Computed values

In the lab, YNi2B2C (I4/mmm) shows a C11 of 279.4 GPa (77 K, ultrasonic phase method), a C12 of 143.9 GPa (77 K, ultrasonic phase method) and a C13 of 125 GPa (300 K, ultrasound). HSEsol predicts that tetragonal YNi2B2C (yttrium nickel borocarbide) (No. 139) has a shear modulus (isotropic average) of 79.2 GPa, an isotropic Young's modulus of 211 GPa, an isotropic transverse contraction ratio of 0.330, an elastic modulus C11 of 315 GPa, an elastic modulus C12 of 146 GPa and an elastic modulus C13 of 166 GPa. SCAN gives chalcopyrite copper gallium disulfide a shear modulus (isotropic average) of 40.9 GPa, an isotropic Young's modulus of 106 GPa, an isotropic transverse contraction ratio of 0.299, an elastic modulus C11 of 122 GPa, an elastic modulus C12 of 70.3 GPa and an elastic modulus C13 of 71.1 GPa. Experiment gives Al2O3 (R-3c) a shear modulus of 162 GPa (corundum), a Young's modulus of 400 GPa (rhombohedral, ceramic, 293 K), a Poisson's ratio of 0.23, a C11 of 494 GPa (sapphire, single crystal), a C12 of 163 GPa (sapphire, single crystal) and a C13 of 114 GPa (sapphire, single crystal). AM05 predicts that corundum (aluminum oxide) has a shear modulus (isotropic average) of 154 GPa, an isotropic Young's modulus of 382 GPa, an isotropic transverse contraction ratio of 0.236, an elastic modulus C11 of 467 GPa, an elastic modulus C12 of 154 GPa and an elastic modulus C13 of 115 GPa. Experiment gives Pb (Fm-3m) a shear modulus of 5.4 GPa (polycrystal, rolled), a Young's modulus of 15.69 GPa (298 K), a Poisson's ratio of 0.44 (polycrystal, 295 K), a C11 of 46.6 GPa (single crystal, 293 K, ultrasonic) and a C12 of 42.31 GPa (fcc, single crystal, 296 K). B3LYP gives fcc metallic lead a shear modulus (isotropic average) of 9.49 GPa, an isotropic Young's modulus of 26.3 GPa, an isotropic transverse contraction ratio of 0.385, an elastic modulus C11 of 47.6 GPa, an elastic modulus C12 of 33.4 GPa and an elastic modulus C13 of 33.4 GPa. As measured, ZrO2 (P21/c) has a shear modulus of 96.3 GPa (monoclinic, polycrystal, 298 K), a Young's modulus of 241 GPa (monoclinic) and a Poisson's ratio of 0.3 (monoclinic, ceramic). r²SCAN+D4 gives monoclinic zirconium dioxide a shear modulus (isotropic average) of 92.6 GPa, an isotropic Young's modulus of 237 GPa, an isotropic transverse contraction ratio of 0.281, an elastic modulus C11 of 314 GPa, an elastic modulus C12 of 175 GPa and an elastic modulus C13 of 79.7 GPa. RPBE predicts that α-silver gallium oxide has a shear modulus (isotropic average) of 43.3 GPa, an isotropic Young's modulus of 116 GPa, an isotropic transverse contraction ratio of 0.341, an elastic modulus C11 of 199 GPa, an elastic modulus C12 of 73.9 GPa and an elastic modulus C13 of 56.9 GPa. In the lab, TbVO4 (I41/amd) shows a C11 of 240 GPa and a C12 of 55 GPa. vdW-DF3-opt2 gives TbVO4 (I41/amd) a shear modulus (isotropic average) of 50.7 GPa, an isotropic Young's modulus of 135 GPa, an isotropic transverse contraction ratio of 0.337, an elastic modulus C11 of 255 GPa, an elastic modulus C12 of 49.0 GPa and an elastic modulus C13 of 85.1 GPa. As measured, Eu (bcc, Im-3m) has a shear modulus of 7.9 GPa (300 K), a Young's modulus of 18.2 GPa and a Poisson's ratio of 0.167. rVV10 predicts that cubic Eu (europium) (No. 229) has a shear modulus (isotropic average) of 10.5 GPa, an isotropic Young's modulus of 26.5 GPa, an isotropic transverse contraction ratio of 0.265, an elastic modulus C11 of 23.5 GPa, an elastic modulus C12 of 16.4 GPa and an elastic modulus C13 of 16.4 GPa.